Calculated properties

When Co2CrGaO6 (R3) is calculated with PET-OMat-S (machine-learned potential) (remark: without LO-TO splitting), the top zone-centre optical mode is 655 cm^-1.
When wurtzite InN is calculated with DFT-PBEsol (remark: without LO-TO splitting), the top zone-centre optical mode is 561 cm^-1. Experiment gives InN (F-43m) a highest zone-centre phonon of 457 cm⁻¹ (film, Raman scattering).
When Fe2Co5Ni5 (C2/m) is calculated with PET-OMat-S (machine-learned potential) (remark: without LO-TO splitting), the top zone-centre optical mode is 266 cm^-1.
We ran MACE-MPA-0 (machine-learned potential) on BaSr2Sc4O9 (R-3m) (remark: without LO-TO splitting) and found that its top zone-centre optical mode is 720 cm^-1.
When K2NaZnF6 (I4/m) is calculated with DFT-PBEsol (remark: without LO-TO splitting), the top zone-centre optical mode is 463 cm^-1.
When La3Au2 (P4/mbm) is calculated with PET-OMAD-S (machine-learned potential) (remark: without LO-TO splitting), the top zone-centre optical mode is 104 cm^-1.
When ZrRuCoMg (F-43m) is calculated with MACE-MPA-0 (machine-learned potential) (remark: without LO-TO splitting), the top zone-centre optical mode is 304 cm^-1.
We ran PET-OMAD-S (machine-learned potential) on Mg3Pb4S3Se4 (R3m) (remark: without LO-TO splitting) and found that its top zone-centre optical mode is 301 cm^-1.
When Mn2PtPd (Pmmm) is calculated with PET-OMat-S (machine-learned potential) (remark: not the ground state; without LO-TO splitting), the top zone-centre optical mode is 238 cm^-1.
When MnCuCoAl (F-43m) is calculated with SevenNet-0 (machine-learned potential) (remark: without LO-TO splitting), the top zone-centre optical mode is 257 cm^-1.
We ran DFT-PBEsol on AlGa (Cmcm) (on the lattice of AlSb) (remark: without LO-TO splitting) and found that its top zone-centre optical mode is 180 cm^-1.
When Ru2PtNiAl4 (P4mm) is calculated with PET-OMat-S (machine-learned potential) (remark: without LO-TO splitting), the top zone-centre optical mode is 380 cm^-1.
When Cd2BeS2Se (Imm2) is calculated with PET-MAD-S 1.6 (machine-learned potential) (remark: without LO-TO splitting), the top zone-centre optical mode is 556 cm^-1.
When Ge3Si (P21/m) (-2% biaxial strain in the (001) plane) is calculated with DFT (LDA) (remark: without LO-TO splitting), the top zone-centre optical mode is 494 cm^-1.
We ran MACE-MPA-0 (machine-learned potential) on CoRuAg16 (C2/m) (remark: without LO-TO splitting) and found that its top zone-centre optical mode is 160 cm^-1.
When Cu4InSn2Sb (I4/mmm) is calculated with DFT-PBEsol (remark: without LO-TO splitting), the top zone-centre optical mode is 184 cm^-1.